DFT results

- Rb2LiZrOF5 (I4mm): DFT-PBEsol C33 44.01 GPa, C44 24.85 GPa, VRH Poisson's ratio 0.302, vL (polycrystal) 3.839 km s⁻¹, transverse acoustic velocity vT in polycrystalline form 2.046 km s⁻¹, θD from the mean sound velocity 274.6 K
- Ba2ScO3 (Immm): HISS cell volume per atom 18.2 A^3/atom
- LiNbRhTl (F-43m): WC cell volume per atom 15.9 A^3/atom
- MgHfAu2Si2 (P-6m2): DFT (r2SCAN) cell volume per atom 17.3 A^3/atom
- Y2CuSn (P4/mmm): hybrid DFT (HSE06) (remark: without LO-TO splitting) highest-frequency Γ mode without LO–TO splitting 195 cm^-1
- CaPtAl2 (R3m): DFT (r2SCAN) ab-plane electron-phonon resistivity at 300 K 11.71 μΩ·cm, c-axis electron-phonon resistivity at 300 K 25.97 μΩ·cm, electron-phonon coupling constant λ 0.391, electronic MFP λe (T = 300 K) 10.87 nm
- Si2STeSe2 (Cm): PET-OMAD-S+D3(BJ) (machine-learned potential) ΔHf -0.33 eV/atom
- TiSnO4 (Cmmm): hybrid DFT (HSE06) frequency of the highest optical mode at Γ in the computed cell 800.2 cm^-1
- Zr2SSeTe2 (P3m1): rVV10 cell volume per atom 28.0 A^3/atom
- half-Heusler YPdSb (F-43m): PBEsol on HSE06 bands + SOC one-third of the trace of the electron mobility tensor at 300 K 116.7 cm²/(V s), isotropically averaged hole mobility (T = 300 K) 1274 cm²/(V s)
- ZrSe (P4/nmm): HSE12 density of electronic states g(E) within roughly 0.4 eV on either side of the Fermi level 0.458 states/eV per atom
- α-GeSe, (001) in-plane biaxial strain of -1%: rVV10 (remark: without LO-TO splitting) highest-frequency Γ mode without LO–TO splitting 213 cm^-1 [experimental value: unstrained GeSe (gamma, hexagonal layered, P63mc): highest zone-centre phonon = 269 cm⁻¹ (Raman spectroscopy)]